DFT results

formula, space group, case, method, remark, result, measured
cubic VRuIrGa(110) surface, #216, thickness t = 8.5 Å, DFT-r2SCAN, -, density of states within about 0.2 eV of the Fermi level 0.511 states/eV per atom; spin polarisation near the Fermi level 14.29 %; largest spin moment on one atom 0.833 μB, -
UO3, P212121, "(100) surface, 10.4 Å film", DFT-PBEsol, -, ionization energy 7.04 eV, -
monoclinic Pd8AuZn2(001) surface, #12, thickness t = 17.8 Å, DFT-HSE06, -, work function 4.63 eV, -
Zn2WO4, C2/c, "Ag substituting for Zn, 1 in 8", DFT-PBEsol, -, substitution energy 1.04 eV, -
monoclinic ordered Hf0.5Ti0.5S2, #12, -, r²SCAN+D3(BJ), -, formation energy -1.72 eV/atom, -
cubic ZrNi4Ag, #216, "Cu substitutional on Ag, 1/4 substitution", MS0, -, density of states within about 0.4 eV of the Fermi level 0.611 states/eV per atom, -
orthorhombic ZrTa2MoSi2, #42, -, BLYP, -, density of states within about 0.4 eV of the Fermi level 0.710 states/eV per atom, -
Mg3ZnSn2O8, Imm2, "neutral Sn interstitial, 28-atom cell, from the pure elements", DFT-r2SCAN, -, formation energy 6.91 eV, -
orthorhombic ZrMoGe, #62, -, rVV10, doubtful: it includes the strain energy of another functional's geometry, formation energy -0.52 eV/atom, -
rhombohedral CoCuAl5(11-20) surface, #160, thickness t = 4.2 Å, PBEsol+DMFT, -, largest lasting moment of a d shell in the paramagnet 1.011 μB; largest instantaneous moment of a d shell 1.579 μB; mass enhancement of the quasiparticles 2.816, -
orthorhombic NbCl2BrI, #71, -, DD-RSH-CAM, -, computed widest gap near the Fermi level 2.558 eV; computed gap between filled and empty levels 2.558 eV, -
orthorhombic Sr2Pd4Zn5, #69, -, r²SCAN+SOC, -, density of states within about 0.4 eV of the Fermi level 0.342 states/eV per atom, -
monoclinic PtTe2, #12, -, r²SCAN+D3(BJ), -, computed band gap 0.00 eV, "PtTe2 (layered 1T, P-3m1): band gap 0.5 eV (monolayer, scanning tunneling spectroscopy)"
Al3B2As5, Imm2, "(100) surface, 7.4 Å film", PBEsol+D3, doubtful: it includes the strain energy of another functional's geometry, surface energy 1.01 J/m2, -
HfCu4Al, F-43m, -, DFT-PBEsol, -, density of states within about 0.4 eV of the Fermi level 0.439 states/eV per atom, -
Ba3ScO, Pm-3m, -, DFT-PBEsol, -, bulk modulus 30 GPa, -
hexagonal Y2Co3Ge(10-10) surface, #194, thickness t = 9.0 Å, DFT-HSE06, -, density of states within about 0.2 eV of the Fermi level 0.305 states/eV per atom; spin polarisation near the Fermi level 25.48 %; largest spin moment on one atom 1.963 μB, -
monoclinic ordered Mg0.5Cd0.25Zn0.25Se, #8, -, DFT-PBEsol, -, volume 25.7 Å³/atom, -
tetragonal Ir5Ge7, #107, "neutral Ge-on-Ir antisite defect (10-fold site), supercell size: 36 atoms, chemical potential limit: Ge-rich", DFT-PBEsol, -, formation energy 0.36 eV, -
monoclinic Sn3Ge2Si7, #8, "Al substitutional on Sn (next to 3 Si and 1 Sn), 16.7% Al-doped", DFT-r2SCAN, -, lattice constant a 13.44 Å; lattice constant b 3.972 Å; lattice constant c 11.60 Å; mean distance from the doped site to its 4 nearest neighbours 2.506 Å; change in volume per atom -1.687 %, -
monoclinic K4CuAgSbBi, #8, -, DFT-PBEsol, -, formation energy -0.30 eV/atom, -
rhombohedral SrSi2, #166, "neutral Sr vacancy defect, supercell size: 24 atoms, chemical potential limit: Si-rich", rev-vdW-DF2, doubtful: it includes the strain energy of another functional's geometry, formation energy 1.46 eV, -
KOsOCl4, -, sheet, DFT-r2SCAN, -, density of states within about 0.4 eV of the Fermi level 0.471 states/eV per atom; spin polarisation near the Fermi level -42.36 %; largest spin moment on one atom 0.302 μB, -
triclinic ordered CdSi0.5Ge0.5P0.5As1.5, #1, -, rSCAN, -, hole mass (harmonic mean over directions) 0.143 m_e; energy of mixing from Cd2Si2PAs3 and Cd2Ge2PAs3 in the C2 structure -0.222 meV/atom, -